First-principles data

Crystal, Symmetry, Case, lab value, Theory, Remark, Mean electron effective mass [m_e]
Ba2ScTaO6, Pmm2, -, -, DFT (LDA), -, 0.48
Pb2ZnS3, P3m1, -, -, DFT-PBE, -, 0.56
Li6SbBi, R-3m, +1% biaxial strain in the (0001) plane, -, DFT-r2SCAN, -, 0.34
AuScF4, Cmmm, -, -, DFT (LDA), -, 0.67
Al4SbAs2P, P-42m, -, -, revPBE, -, 0.18
B2NAs, P-6m2, on the lattice of B2NP, -, r²SCAN+rVV10, -, 0.06
B2NP, P-4m2, -, -, DFT (LDA), -, 0.23
ScPb2NbO6, P4/mmm, -, -, DFT-PBE, doubtful, 0.44
CdI2-type magnesium chloride, -, +0.5% biaxial strain in the (0001) plane, -, DFT-r2SCAN, -, 0.38
ZrTi3O8, Cm, "-3% biaxial strain in the (100) plane, other dimensions held", -, DFT-PBE, -, 1.73
SrTiO3, P4mm, -, "SrTiO3 (Pm-3m): electron mass 1.5 mₑ (a cyclotron mass, at a low temperature, by quantum oscillations, on electron-doped single crystals)", DFT (LDA), -, 0.52
KV2O5, Pmmn, -, -, DFT-PBE, doubtful, 2.34